Benchmark for Rb2Mo2O7 (Ama2)

Volume. Calculations give 17.32 Å³/atom with r²SCAN+rVV10 and 17.91 Å³/atom with DFT (r2SCAN). Experiment gives 17.76 Å³/atom (293 K, diffraction).